DFT results

## BaIn [Pm-3m]
r2SCAN results
calculated VBM–CBM gap: 0.00 eV

## Sr-åkermanite (distrontium magnesium disilicate) [P-421m]
an estimate of Ce³⁺'s light (PBEsol ΔSCF and a learned potential's force constants, scaled to measurement) results
predicted energy of the 5d–4f luminescence of Ce³⁺: 3.46 eV